When a (11-20) slab of hcp nickel (d_slab = 5.0 Å) is calculated with EAM (force field), the E_surf is 2.03 J m⁻². As measured, Ni (Fm-3m) has a mean surface energy of 1.73 J/m².

When the (0001) surface of ScSn3 (P63/mmc) (8.4 Å film) is calculated with vdW-DF-cx, the work function Φ is 3.98 eV.

When a gallium-on-germanium substitution (4-fold site) in ordered Sn₁.₅Ge₁.₅N₄ (No. 44) (site fraction 1/6) is calculated with r2SCAN (remark: doubtful: it includes the strain energy of another functional's geometry), the substitution energy is 0.27 eV.

We ran PBEsol on a (100) slab of NiTiGe₂ (No. 31) (d_slab = 7.7 Å) and found that its average distance from each atom to its closest neighbor is 2.453 Å, its geometric slab thickness excluding atomic radii is 6.172 Å and its shortest interatomic contact is 2.342 Å.

When cotunnite-type strontium hydride (No. 62) is calculated with HSE06@PBE, the computed E_g is 4.22 eV.

We ran PBEsol on a (11-20) slab of 2H-silicon (H-capped slab of thickness 7.7 Å) and found that its VBM depth below vacuum is 4.89 eV.

When a (11-20) slab of InAlO₃ (No. 161) (d_slab = 7.7 Å) is calculated with LDA, the VBM depth below vacuum is 6.93 eV.

We ran PBE+D3(BJ) on a (110) slab of chalcopyrite silver thiogallate (No. 122) (d_slab = 6.1 Å) (remark: doubtful: it includes the strain energy of another functional's geometry) and found that its E_surf is 0.57 J m⁻².

We ran HSE06@PBE on Ge3SSeTe (P3m1) and found that its computed largest gap near E_F is 0.488 eV and its computed E_LUMO − E_HOMO is 0.488 eV.

When a (101) slab of ThCr2Si2-type Co₂SrP₂ (d_slab = 10.6 Å) is calculated with WC, the density of states within about 0.2 eV of the Fermi energy is 0.655 states/eV per atom.

When ordered Ga₀.₂Al₀.₈As₀.₆Sb₀.₄ (No. 160) is calculated with MACE-MPA-0 (machine-learned potential), the second-order elastic constant C44 is 24.53 GPa.

When the (100) surface of GeSi3 (C2/m) (19.0 Å film, hydrogen-capped) is calculated with PBE (remark: doubtful: it includes the strain energy of another functional's geometry), the surface formation energy with respect to the bulk and H₂ molecules is 0.216 J m⁻².

We ran PBE0@PBE on a (11-20) slab of ordered Mg₀.₅Cd₀.₅S₀.₅Se₀.₅ (No. 156) (d_slab = 8.3 Å) and found that its computed E_g is 3.74 eV.

We ran Stillinger-Weber (force field) on ordered Cd₀.₅Hg₀.₅S₀.₅Te₀.₅ (No. 156) and found that its bulk modulus K is 51 GPa.

We ran MACE-MPA-0 (machine-learned potential) on a (11-20) slab of AlIn₂Sb₂As (No. 156) (d_slab = 4.4 Å) and found that its E_surf is 0.37 J m⁻².

We ran HSEsol on YInGa2Al2N6 (Cm) (remark: doubtful: it includes the strain energy of another functional's geometry) and found that its ΔH_mix relative to InGaAlN₃ (Cm) and YGaAlN₃ (Cm) is 6.138 meV/atom.

When a (110) slab of PdCo₂ (No. 139) (d_slab = 9.2 Å) is calculated with PBEsol, the net spin moment is 1.31 μB/atom.

When a carbon-on-nitrogen substitution in WC-type niobium nitride (No. 187) (site fraction 1/18) is calculated with PBEsol, the unit cell dimension a is 2.940 Å, the c is 2.854 Å, the average distance from the dopant site to its 6 nearest neighbors is 2.217 Å and the per-atom volume change ΔV/V_0 is 0.222 %.

When a (100) slab of ordered InP₀.₄As₀.₄Sb₀.₂ (No. 44) (d_slab = 8.7 Å) is calculated with PBE, the average distance from each atom to its closest neighbor is 2.621 Å, the geometric slab thickness excluding atomic radii is 7.705 Å and the shortest interatomic contact is 2.549 Å.

When ordered Cs₂.₅K₀.₅TeH (No. 139) is calculated with PBE+D3(BJ), the electron effective mass is 0.41 m0.

When a (001) slab of Zn₂PdPt (No. 63) (d_slab = 4.0 Å) is calculated with PBEsol, the average distance from each atom to its closest neighbor is 2.615 Å, the geometric slab thickness excluding atomic radii is 2.186 Å and the shortest interatomic contact is 2.614 Å.

We ran SevenNet-l3i5 (machine-learned potential) on manganese disulfide (MnS₂) (No. 205) and found that its atomic volume is 14.0 Å³ per atom.

We ran WC on a (11-20) slab of RbO₃Br (No. 160) (d_slab = 12.3 Å) (remark: doubtful: it includes the strain energy of another functional's geometry) and found that its E_surf is 0.15 J m⁻².

We ran PBEsol on a neutral Nb vacancy in beta-Nb2N (P-31m) (27-atom cell) and found that its average outward breathing displacement of the defect's nearest neighbours is 0.040 Å and its maximum change in position of a host atom is 0.120 Å.

When a (10-10) slab of wurtzite cadmium telluride (No. 186) (d_slab = 8.1 Å) is calculated with HSE06@PBE, the CBM depth below vacuum is 3.75 eV. Experiment gives CdTe (F-43m) an electron affinity of 4.28 eV.

When CdHgS2 (P-4m2) is calculated with HSE06, the computed E_g is 0.98 eV.

When a (100) slab of Al₄Ba (No. 139) (d_slab = 9.2 Å) is calculated with RPBE, the work function Φ is 3.40 eV.

We ran LDA on 3R-tantalum disulfide (No. 160) and found that its density of states within about 0.2 eV of the Fermi energy is 0.745 states/eV per atom and its average electron speed at the Fermi level is 2.786 10⁵ m/s.

We ran PBE0@PBE on the (11-20) surface of AuAgI2 (R3m) (4.6 Å film) and found that its VBM depth below vacuum is 5.94 eV.

We ran r2SCAN on a (110) slab of γ-titanium aluminide (d_slab = 10.0 Å) and found that its density of states within about 0.2 eV of the Fermi energy is 0.806 states/eV per atom.

When the (010) surface of CoFe (Cmmm) (8.0 Å film) is calculated with PBEsol, the E_surf is 2.64 J m⁻².

When NiVSi (No. 216) is calculated with PBEsol, the unit cell dimension a is 5.420 Å, the mass density is 5.744 g/cc, the average distance from each atom to its closest neighbor is 2.347 Å and the shortest interatomic contact is 2.347 Å.